DFT results

HSE06 hybrid DFT gives Cs2H2Te (space group #15) an elastic-constant Debye temperature TD of 77.27 K.
WC predicts that B2PAs (space group R3m) (-2.4% biaxial strain in the (10-10) plane) has a hole eff. mass (directional harmonic avg.) of 0.253 mₑ.
SevenNet-0 (machine-learned potential) gives FePd3Ni2 (space group #65) a bulk elastic modulus of 153 GPa.
r2SCAN meta-GGA gives Al5N2P2As (space group I-4m2) a mass density of 3.089 g cm⁻³, a mean NN distance of 2.135 angstrom, a unit-cell parameter a of 3.598 angstrom, a c lattice constant of 24.90 angstrom and an average As-site bond length (4 nearest neighbors) of 2.365 angstrom.
HSE06 hybrid DFT gives GeSi5 (space group P-3m1) a calculated Eg (direct) of 1.770 eV.
HISS gives A15 Mo3Pt (space group #223) a calculated band gap of 0.0 eV. As measured, it has a band gap of 0 eV (A15, a metal, no gap).
rigid-ion Morse (force field) predicts that calcium titanium oxide (space group #127) has an atomic volume of 11 Å3/atom. As measured, CaTiO3 (Pnma) has a volume of 11.18 Å³/atom (298 K, diffraction).
GGA-PBEsol predicts that Cd4Pd2GaAl (space group #187) (biaxially strained by -2.4% in the (0001) plane) has a N(E) within ~0.2 eV of EF of 0.199 states/eV per atom and a mean in-plane normal stress in the tension-positive convention of -5.587 GPa.
GGA-PBEsol gives Mg3MnO4 (space group #47) an atomic volume of 10 Å3/atom.
HSE12 gives UPt2Si2 (space group I4/mmm) a net magnetization of 0.1 μB/atom.
WC gives BaPdZn3 (space group Pm-3m) (at 6 GPa) an atomic volume of 21 Å3/atom.
r²SCAN+D3(BJ) gives B5P2AsSb2 (space group #44) a formation energy of 0.0 eV atom⁻¹.
DFT-LDA gives C8H6CrSe4 (space group P-1) (remark: doubtful: it includes the strain energy of another functional's geometry) a formation energy of 0.5 eV atom⁻¹.
r²SCAN+SOC gives LuCuBi2 (space group #129) an atomic volume of 24 Å3/atom.
r2SCAN meta-GGA predicts that Y3CoAg2 (space group #123) has a mass density of 6.703 g cm⁻³, a mean NN distance of 3.047 angstrom, a unit-cell parameter a of 3.495 angstrom, a c lattice constant of 10.98 angstrom and an average Co-site bond length (8 nearest neighbors) of 2.968 angstrom.
GGA-PBEsol predicts that NiMoO4 (space group Cmcm) (spins up-up-down-down) has a maximum site-projected spin moment of 1.483 μ_B and a magnetic energy difference E − E(FM start) of -17.15 meV per Ni atom. Experiment gives NiMoO4 (C2/m) an ordered moment of 1.62 μB (for Ni, 1.5 K, neutron powder diffraction).
HSEsol gives Pt4Ni4Ga (space group #139) an atomic volume of 13 Å3/atom.
B3LYP predicts that Sn2NiF6 (space group P-3) (spins alternating (10-10) planes) (remark: doubtful: it includes the strain energy of another functional's geometry) has an E − E(FM start) of 4.22 meV per Ni atom.
rVV10 gives C2N2S3 (space group #62) (remark: doubtful: it relaxed to a cell whose proportions differ from the given one's by over 8%) an atomic volume of 19 Å3/atom. In experiments on it, the volume is 19.37 Å³/atom (diffraction).
DFT-LDA gives cesium hexafluoroiodate(V) (space group #148) a calculated band gap of 4.0 eV.
r2SCAN meta-GGA predicts that PdPtB (space group #10) has a N(E) within ~0.4 eV of EF of 0.249 states/eV per atom and an energy relative to the ordered Pmn21 structure of -10.50 meV per atom.
DFT-LDA gives Ta2Pt2Se5Te3 (space group #156) a N(E) within ~0.4 eV of EF of 0.481 states/eV per atom.
GGA-PBEsol gives Hf2FeCo6 (space group #12) a distance from iron to the closest atom in its first coordination shell of 2.318 angstrom and a longest Fe bond length in the first coordination shell of 2.451 angstrom.
PET-MAD-S 1.6 (machine-learned potential) gives zinc(II) oxide (space group #216) (shear strain of +1.12% between the [110] and [001] directions) a strain energy Es of 0.358 meV per atom and a shearing stress of 0.816 GPa.
PBE+U gives Cr2MnFeO6 (space group #15) a net magnetization of 0.3 μB/atom.
EAM (force field) predicts that Fe7Pt (space group #139) has a Hill-averaged shear modulus GH of 88.55 GPa, an E_VRH of 232.1 GPa, a stiffness matrix element C11 of 354.0 GPa, a stiffness matrix element C12 of 94.26 GPa, a stiffness matrix element C13 of 169.2 GPa and a stiffness matrix element C33 of 265.7 GPa.
GGA-PBEsol predicts that YWN3 (space group #12) has a calculated band gap of 0.2 eV.
GGA-PBEsol predicts that MnPd5P (space group #123) has an atomic volume of 14 Å3/atom.
GGA-PBEsol predicts that SrCaSCl2 (space group P2/m) (remark: doubtful: it includes the strain energy of another functional's geometry) has a formation energy of -2.4 eV atom⁻¹.
GGA-PBEsol predicts that Cu5Sn (space group #65) (at 16 GPa) has an atomic volume of 12 Å3/atom.
HSE06+D3 predicts that C12H12Br2Cl2CuN2 (space group #2) (biaxially strained by -1.5% in the (001) plane) has a calculated band gap of 2.9 eV.
GGA-PBEsol gives V11Ir (space group Immm) a bulk elastic modulus of 217 GPa.